Computed values

Pt2Ni3CuAl6 [Amm2] | HSE (remark: doubtful: it includes the strain energy of another functional's geometry) | ΔH_f -0.78 eV per atom
orthorhombic LaTaN₂O [Fmmm], biaxial ε_∥ = +0.5%, (100) plane | B3PW91 | calculated E_gap 2.00 eV [measured: unstrained LaTaN2O (perovskite): optical gap = 2.0 eV (powder, from absorption onset wavelength, diffuse reflectance)]
monoclinic C₈H₈Br₄ [P2₁/c] | r2SCAN+D3(BJ) (remark: without LO-TO splitting) | highest phonon wavenumber at q = 0 (without LO–TO splitting) 3126 cm-1
Mg2Cd3ZnS6 [P2/m] | BLYP (remark: doubtful: it includes the strain energy of another functional's geometry) | ΔH_f -0.77 eV per atom
monoclinic Rb₂PbCd₂Se₄ [C2/m] | r²SCAN | shortest Cd–X distance (X in the first shell) 2.587 Å | largest Cd–ligand distance in the first coordination shell 2.801 Å
orthorhombic Hf₃NbCN₂ [Imm2], uniaxial [001] strain of +0.5% | GGA-PBEsol | D(E) averaged from about 0.2 eV below to about 0.2 eV above E_F 0.431 states/eV per atom | strain energy E_s 0.357 meV/atom | longitudinal stress in uniaxial tension (+) or compression (−) 1.988 GPa
trigonal InTe₂ [P3̄m1], biaxial ε_∥ = +0.5%, (101̄0) plane | r²SCAN | length of lattice vector c 5.651 Å | calculated density 6.644 g/cc | average nearest-neighbour interatomic distance 2.995 Å | shortest Te–X distance (X in the first shell) 2.995 Å | largest Te–ligand distance in the first coordination shell 3.449 Å | (101̄0) out-of-plane strain -0.453 %
tetragonal Cr₂NiCu [P4/mmm] | HSE | magnetic moment 0.00 μB per atom
triclinic InGa₃SbAs₃ [P1] | LC-ωPBE | calculated E_gap 5.04 eV
monoclinic TaNb₂Ru₈Co [Cm], biaxial ε_∥ = -1.5%, (001) plane | GGA-PBEsol | D(E) averaged from about 0.4 eV below to about 0.4 eV above E_F 1.093 states/eV per atom | strain energy E_s 12.74 meV/atom | average in-plane stress (tensile positive) -9.763 GPa
monoclinic Ga₃Al₃Sb₂PAs₃ [Cm], uniaxial [100] strain of +3% | optB88-vdW | hole eff. mass (directional harmonic avg.) 0.149 m_0
rhombohedral GeBi₆Te₁₀ [R3̄m], biaxial ε_∥ = -2.4%, (0001) plane | HSE06+D3(BJ) | calculated E_gap 1.11 eV
rhombohedral HfCuF₆ [R3̄] | SevenNet-0 (machine-learned potential) | ΔH_f -2.90 eV per atom
monoclinic Sc₂AlNbO₇ [C2/m], C2/m ordering, 100% unlike pairs | r²SCAN | calculated E_gap 4.20 eV
PbSnS3 [P4/mbm] | HSE | calculated minimum direct band gap 1.139 eV [measured: PbSnS3 (orthorhombic, Pnma): band gap = 1.05 eV]
Al4CO4 [Cmc21], +4.5% shear strain between [010] and [100] | HSE | optical absorption threshold at 10 per micron 6.314 eV | reflectivity R(λ = 589 nm) 7.246 % | real part of the complex refractive index at 589 nm 1.737 | extinction coefficient at 589 nm 0.000 | real part of the complex refractive index at 193 nm 2.108 | extinction coefficient at 193 nm 0.166 [measured: unstrained Al4CO4 (orthorhombic): refractive index = 1.985 (at 589 nm, least principal value)]
tetragonal TiNb₂Ge₂ [P4/mbm] | GGA-PBEsol | calculated E_gap 0.00 eV
RuSn8 [P-62m] | PET-OMat-S (machine-learned potential) | average volume per atom 26.2 Å3/atom
C2H6Cl5TaTe [Cmc21], at 3 GPa | rVV10 | average volume per atom 15.2 Å3/atom [measured: C2H6Cl5TaTe (Cmc21) at ambient pressure: volume = 17.25 Å³/atom (100 K, diffraction)]
La3Cu [Pnma], +1.5% biaxial strain in the (001) plane, other dimensions held | r²SCAN | calculated E_gap 0.00 eV
hexagonal CrIr₅ [P6̄2m] | PET-OMat-S (machine-learned potential) | lowest ω_opt(Γ) (< 0 if imaginary) 124.2 cm-1
orthorhombic Ta₅CoRu₅Pt [Imm2] | GGA-PBEsol | ΔH_f -0.34 eV per atom
trigonal InAl₃As₂P₂ [P3m1] | PET-MAD-S 1.6 (machine-learned potential) | ΔH_f -0.57 eV per atom
trigonal CoPt₂Cu₂ [P3̄m1] | MACE-MPA-0 (machine-learned potential) | average volume per atom 13.7 Å3/atom
orthorhombic MnPt₅Co₆ [Cmmm] | HSE | D(E) averaged from about 0.4 eV below to about 0.4 eV above E_F 0.314 states/eV per atom | DOS spin polarization near E_F -32.33 % | largest single-site spin moment (m_max) 4.056 μ_B
rhombohedral IrCu₆ [R3̄m], uniaxial [0001] strain of +1% | r²SCAN | a-axis lattice constant 4.070 Å | length of lattice vector c 17.69 Å | calculated density 11.26 g/cc | average nearest-neighbour interatomic distance 2.446 Å | shortest Ir–X distance (X in the first shell) 2.531 Å | largest Ir–ligand distance in the first coordination shell 2.859 Å
cubic FeIr₂Ge [Fm3̄m] | vdW-DF2 | average volume per atom 15.4 Å3/atom
tetragonal Pt₄CuZn₃ [I4/mmm] | PET-OMat-S (machine-learned potential) | C44 81.89 GPa | ν (Hill average) 0.344 | isotropic aggregate V_P 4.148 km s⁻¹ | speed of sound (shear waves, polycrystal) 2.021 km s⁻¹ | θ_D from elastic constants 277.9 K
rhombohedral C₄Cl₃CoO₄Si [R3], uniaxially strained by +1.5% along [112̄0], zero transverse strain | r2SCAN+D3(BJ) | strain energy E_s 0.183 meV/atom | longitudinal stress in uniaxial tension (+) or compression (−) 0.202 GPa
rhombohedral Sc₂InS [R3̄m], uniaxial [11̄00] strain of +1.5% | HSE | average volume per atom 20.9 Å3/atom
Ni3Ir [Immm] | r²SCAN | ΔH_f 0.14 eV per atom
tetragonal YCuC [P4₂/mmc] | PET-OMat-S (machine-learned potential) | Hill-averaged shear modulus G_H 56.85 GPa | Young's modulus E in the Hill approximation 147.0 GPa | C11 278.4 GPa | C12 48.36 GPa | C13 51.73 GPa | C33 211.3 GPa